Computed values

yttrium tantalate(100) (space group I-4m2) (d_slab = 4.0 Å) was studied in PBE, where its electron affinity χ equals 2.63 eV. Within r2SCAN, Hf2Ta2CN3 (space group P-6m2) is found to have a mean density of states in a window of roughly ±0.4 eV centred on EF of 0.295 states/eV per atom. Within AM05, Mn at the Co position in CoFeTi2 (space group P4/mmm) (with 25% manganese) is found to have a mean density of states in a window of roughly ±0.4 eV centred on EF of 0.674 states/eV per atom, a spin polarization ratio near the Fermi energy of 12.71 %, a total spin moment ms of the cell of 1.103 Bohr magnetons and a highest spin moment of any atom of 0.387 Bohr magnetons. TeSe11 (space group C2) was studied in r2SCAN+rVV10, where its frequency of the highest optical mode at Γ in the computed cell equals 243.8 cm⁻¹ and its ΔE_mix vs. P3121 Te and P3121 Se equals 2.554 meV/atom. TiZrN2 (space group Pmmn) was studied in PBE, where its mean atomic volume equals 10.9 Å3/atom. Within MACE-MPA-0 (machine-learned potential), a neutral In vacancy in In4Sb3P (space group P-43m) (32-atom cell, from the pure elements) is found to have an E_f of 1.44 eV. Within r2SCAN+SOC, a neutral Hg-on-Pb antisite in Ti4HgPbC2 (space group P-6m2) (32-atom cell) is found to have a mean density of states in a window of roughly ±0.4 eV centred on EF of 0.446 states/eV per atom. Er at the Hf position in HfTiO4 (space group F-43m) (1 out of 4) was studied in PBEsol, where its total spin moment ms of the cell equals 4 Bohr magnetons and its highest spin moment of any atom equals 3.058 Bohr magnetons. In the lab, Hg4Pt (Im-3m) shows a = 6.18 Å. Within r2SCAN, Hg4Pt (space group Im-3m) is found to have an a-axis lattice constant of 6.306 Å. Within SCAN, a sheet of CdSbSe3 is found to have an electron affinity χ of 4.83 eV. Within RPBE, a neutral vanadium-on-Hf antisite in VTiHf2O8 (space group P2/m) (supercell of 24 atoms) is found to have a total spin moment ms of the cell of 3 Bohr magnetons and a highest spin moment of any atom of 1.029 Bohr magnetons. Within LDA, CuRhF8(100) (space group Imm2) (d_slab = 9.3 Å) (remark: doubtful) is found to have a magnetic moment of 0.32 μ_B/atom. MoHfN2(11-20) (space group P-6m2) (d_slab = 9.0 Å) was studied in PBEsol, where its calculated band gap equals 0.00 eV. Within PBEsol, YHf (space group C2/m) is found to have a mean density of states in a window of roughly ±0.4 eV centred on EF of 1.190 states/eV per atom, an isotropically averaged Drude plasma energy of 3.266 eV, a ρ0λ averaged over transport directions of 14.32 10⁻¹⁶ Ω m² and a ΔE_mix vs. P63/mmc Y and P63/mmc Hf of 146.6 meV/atom. Within MACE-MPA-0 (machine-learned potential), Al2AsP (space group P-4m2) is found to have an energy of mixing ΔE_mix (reference states: AlAs and AlP, both in space group F-43m) of 6.769 meV/atom. Within HSE03, AlGaN2 (space group R-3m) is found to have a calculated Eg^dir of 3.733 eV. Fe at the Cd position (site 2 of 2) in AlCd2AgTe4 (space group Amm2) (with 12.5% iron) was studied in r2SCAN, where its calculated maximum bandgap in the neighbourhood of the Fermi energy equals 0.408 eV and its calculated highest occupied to lowest unoccupied eigenvalue gap equals 0.408 eV. Within PBE+D3(BJ), In2SeS (space group P-3m1) (remark: without LO-TO splitting) is found to have a highest phonon wavenumber at q = 0 (without LO–TO splitting) of 274 cm⁻¹. Within r2SCAN, F at the O position in LiNbO3-type magnesium metasilicate (1 out of 24) (remark: doubtful) is found to have a substitutional energy of 2.95 eV. Al2AgCo (space group P4/mmm) was studied in PBEsol, where its ΔEf equals -0.36 eV/atom. A free-standing 2D crystal of BiSbSeTe2 (space group P2/m) (number of layers: 2) was studied in r2SCAN+D3(BJ), where its hole conductivity effective mass (directional harmonic mean) equals 0.420 m_e. Within PBE, the (100) surface of ε-Ti2N (space group P42/mnm) (12.4 Å film) is found to have an E_surf of 2.79 J/m^2. As at the Si position (next to 4 Pt, 3 Si and 3 Zr) in PtZrSi2 (space group Pmn2_1) (with 12.5% arsenic) was studied in LDA, where its a-axis lattice constant equals 4.119 Å, its b equals 5.716 Å, its length of lattice vector c equals 5.344 Å, its doped-site bond distance d_avg, averaged over the 10 nearest neighbours equals 2.767 Å and its volumetric strain based on volume per atom equals 2.918 %. Within PET-MAD-S 1.6 (machine-learned potential), Cd4SeTe3(11-20) (space group R3m) (d_slab = 6.9 Å) is found to have an E_surf of 0.31 J/m^2. Ta3Ge4Si2(001) (space group C2) (d_slab = 6.7 Å) was studied in PBEsol, where its avg. NN distance rNN equals 2.624 Å, its vertical distance between the film's topmost and bottommost nuclei equals 4.861 Å and its separation of the closest pair of atoms equals 2.570 Å. A (001)-oriented slab of strontium oxide (ca. 13 Å thick, outermost strontium exchanged for cadmium) was studied in HSE03, where its E_vac − E_VBM equals 6.28 eV. When undoped BaZr0.5Sn0.5O3 (alloy, Pm-3m) is measured, the band gap is 4.2 eV (UV-vis diffuse reflectance at room temperature). N substituting for O (next to 2 Zr) in Ba2ZrSnO6 (space group P4/mmm) (1 in 24) was studied in LDA, where its calculated maximum bandgap in the neighbourhood of the Fermi energy equals 1.076 eV and its calculated highest occupied to lowest unoccupied eigenvalue gap equals 0.000 eV. AlGaInP3(11-20) (space group P3m1) (d_slab = 7.9 Å) was studied in HSE06@PBE, where its E_vac − E_VBM equals 5.89 eV. Si at the Al position in AlGa3O6 (space group R3) (1 out of 4) was studied in PBEsol, where its substitutional energy equals 2.93 eV. A neutral S vacancy defect (site 4 of 5) in Sn2Hf2S7Se (space group Cm) (relative to the pure elements, supercell of 24 atoms) was studied in r2SCAN, where its E_f equals 1.88 eV. Within HSE06@PBE, the (001) surface of beta-TaNO (space group P21/c) (10.1 Å film) is found to have an electron affinity χ of 4.53 eV. Within PET-OMAD-S (machine-learned potential), LiCsS (space group P6_3/mmc) is found to have a mean atomic volume of 26.3 Å3/atom.